Calculated properties

C9H5N (P-1) by r²SCAN+D3(BJ) -> lattice parameter a 3.761 angstrom, b 8.776 angstrom, cell parameter along the c axis 10.17 angstrom, ρ_calc 1.300 g/cm^3, mean distance to the closest neighbouring atom 1.147 angstrom, shortest center-to-vertex distance in the C coordination polyhedron 1.081 angstrom
HfAlLaO5 (C2/c) by MACE-MPA-0 (machine-learned potential) -> average volume per atom 13.4 Å^3/atom
Ag2Sr2PSb (P-6m2), at 1 GPa by MACE-MPA-0 (machine-learned potential) -> average volume per atom 25.7 Å^3/atom
Pd3Sn (Fm-3m) by OFR2 -> average volume per atom 15.8 Å^3/atom [experimental value: Pd3Sn (Pm-3m): volume 15.71 Å³/atom (diffraction)]
PbScBa6O2 (P4/mmm), P4/mmm order with 33% unlike pairs by r2SCAN -> average volume per atom 34.5 Å^3/atom
GeBi2Te4 (I-4m2) by r²SCAN+rVV10 -> ΔEf -0.06 eV/atom [experimental value: GeBi2Te4 (R-3m): formation enthalpy -114 kJ/mol]
V2WC (Cmcm) by BLYP -> calculated E_gap 0.00 eV
Ga2Al5As4Bi3 (R3m) by r2SCAN -> elastic tensor component C44 29.25 GPa, Poisson's ratio (Voigt–Reuss–Hill average) 0.257, polycrystalline longitudinal elastic wave velocity vl 4.377 km s⁻¹, transverse wave speed cT in a polycrystalline solid 2.504 km s⁻¹, elastic Debye temperature θD 277.5 K
SnGe (F-43m) by MS2 (remark: doubtful: it includes the strain energy of another functional's geometry) -> energy difference ΔE with respect to the Amm2 phase -89.08 meV per atom
AlCuCo (F-43m) by LDA -> density of states within about 0.2 eV of the Fermi energy 0.861 states/eV per atom, mean Fermi velocity ⟨vF⟩ 2.940 10⁵ m/s
ZnIn2Te2 (P2_1/m) by SCAN+rVV10 (remark: doubtful: it includes the strain energy of another functional's geometry) -> ΔEf -0.19 eV/atom
AlIn3As2Sb2 (P-4m2) by CAM-B3LYP -> calculated E_gap 2.88 eV
PdCo4Ni (P3m1) by PBEsol (remark: doubtful) -> MCA energy (positive for easy-axis anisotropy) 0.061 meV per atom, uniaxial magnetocrystalline anisotropy constant Ku (positive for easy axis) 0.869 MJ/m³
VSSe (Cm), on the lattice of MoSSe by rev-vdW-DF2 -> net magnetic moment μ 0.27 μB per atom
GaBr2 (C2/m) by DD-PBE0 -> calculated E_gap 4.00 eV
PbSbAsO6 (P312) by PBEsol -> average electron effective mass 0.36 m_0
HfSrP2O8 (P-3m1) by r2SCAN -> calculated Eg (direct) 5.021 eV
Ru2LaScO6 (C2/m) by mBEEF (remark: doubtful: it includes the strain energy of another functional's geometry) -> ΔEf -2.03 eV/atom
C5H10N2NiO8 (P-1) by BEEF-vdW -> average volume per atom 9.9 Å^3/atom [experimental value: volume 9.37 Å³/atom (200 K, diffraction)]
ordered MgSe0.125Te0.875 (Pmm2) by r2SCAN -> ρ_calc 3.705 g/cm^3, mean distance to the closest neighbouring atom 2.741 angstrom, lattice parameter a 4.524 angstrom, b 9.056 angstrom, cell parameter along the c axis 12.76 angstrom, mean Mg-site bond distance (CN = 4) 2.770 angstrom
C10HgMn2O10 (P-1), at 4.5 GPa by r2SCAN -> hole effective mass mh* harmonically averaged over directions 2.726 m_0
NbRb3CO8 (Cm) by PET-MAD-S 1.6 (machine-learned potential) -> average volume per atom 17.4 Å^3/atom
PbSi6CGe6 (Cm) by r2SCAN -> shortest center-to-vertex distance in the Si coordination polyhedron 1.938 angstrom, longest Si–X distance (X = first-shell neighbor) 2.442 angstrom
AlAgPtMo (F-43m) by LDA (VWN) -> net magnetic moment μ 0.21 μB per atom
TiHfAsSb (P3m1), P3m1 order with 38% unlike pairs by rev-vdW-DF2 (remark: doubtful: it includes the strain energy of another functional's geometry) -> ΔEf -0.74 eV/atom
NiS2 (P-3m1) by rev-vdW-DF2 -> bulk modulus B0 69 GPa [experimental value: NiS2 (vaesite, Pa-3): bulk modulus 109 GPa (linear P-V fit to 4 GPa, static compression)]
TaHf2S4Se2 (Cm), on the lattice of Hf2VS4Se2 by r²SCAN+D3(BJ) -> calculated E_gap 0.00 eV
USbBi (P4/nmm), +3.6% biaxial strain in the (001) plane, other dimensions held by SCAN+rVV10 -> density of states within about 0.4 eV of the Fermi energy 2.345 states/eV per atom, maximum site-projected spin moment 2.509 Bohr magnetons
PdGeSe4 (P2/m), +1% biaxial strain in the (100) plane by r²SCAN+D3(BJ) -> longest Ge–X distance (X = first-shell neighbor) 2.566 angstrom, (100) out-of-plane strain -1.350 %
InLi2NaF6 (R3) by evGW0@r²SCAN -> calculated Eg (direct) 9.970 eV
CaLi2GeSe4 (I-42m) by PBEsol (remark: doubtful) -> average ε∞ 6.644, directionally averaged long-wavelength refractive index 2.578
Al5FeHf (P4/mmm) by SCAN -> density of states within about 0.2 eV of the Fermi energy 0.379 states/eV per atom